Simulation summary

Calculations on zincblende aluminum arsenide [No. 216] with PBE0@PBE yield a calculated band gap of 2.78 eV. As measured, it has a band gap of 2.2 eV (298 K).
Calculations on monoclinic TaNbO5 [No. 12] (under 1.5 GPa pressure) with vdW-DF yield a calculated band gap of 1.83 eV.
Calculations on wurtzite gallium phosphide with WC yield a calculated band gap of 1.30 eV. In the lab, GaP (wurtzite, P63mc) shows a band gap of 2.13 eV (nanostructure, 4 K).
With HSE06@PBE, we obtain for monoclinic In2GeSiO7 [No. 8] (ε_[010] = +1%, uniaxial) a calculated band gap of 4.23 eV.
With DFT-PBEsol, we obtain for monoclinic Co3Sn3Si [No. 8] (ε_biax = +2% in the (001) plane) a calculated band gap of 0.00 eV.
With r²SCAN+rVV10, we obtain for wurtzite aluminum nitride (ε_biax = -1.5% in the (0001) plane) a calculated band gap of 5.25 eV. In experiments on unstrained AlN (2H, P63mc), the band gap is 6.2 eV (300 K).
With GW (G₀W₀@PBEsol), we obtain for orthorhombic GaB2N3 [No. 44] (ε_biax = -0.8% in the (001) plane) a calculated band gap of 4.08 eV.
Calculations on Cs2Pb2Cl3Br3 [P4mm] with HSE06@PBE yield a calculated band gap of 2.68 eV. Experimentally, CsPbBr1.5Cl1.5 (alloy, Pnma) has a band gap of 2.72 eV.
Calculations on orthorhombic VNbSe4 [No. 51] with DFT-HSE06 yield a calculated band gap of 0.00 eV.
Calculations on a sheet of TiSn3S8 with WC yield a calculated band gap of 0.36 eV.
Calculations on trigonal ordered Mg0.5Cd0.25Zn0.25O [No. 156] (P3m1-ordered, unlike-pair fraction 40%) with HSE06@PBE yield a calculated band gap of 2.34 eV.
With PBE+rVV10L, we obtain for hexagonal LiBiO2 [No. 187] a calculated band gap of 1.18 eV.
With GW (G₀W₀@PBE), we obtain for rhombohedral ordered GaTe0.5Se0.5 [No. 160] (under 2 GPa pressure) a calculated band gap of 0.71 eV. Experimentally, GaTe0.5Se0.5 (alloy, monoclinic, C2/m) has a band gap of 1.8 eV (nanostructure, photoluminescence).
With DFT-HSE06, we obtain for 2H-tungsten diselenide [No. 194] (under 1.5 GPa pressure) a calculated band gap of 1.21 eV. As measured, WSe2 (P63/mmc) at ambient pressure has a band gap of 1.16 eV (single crystal, indirect, photocurrent spectroscopy).
Calculations on tetragonal NaKNiF4 [No. 107] (ε_biax = +2.4% in the (001) plane) with HSE03 (remark: doubtful: the step to a band edge, which was taken from another method's bands, may not hold here) yield a calculated band gap of 5.24 eV.
Calculations on tetragonal GeSn2ZnO4 [No. 99] with rev-vdW-DF2 yield a calculated band gap of 1.41 eV.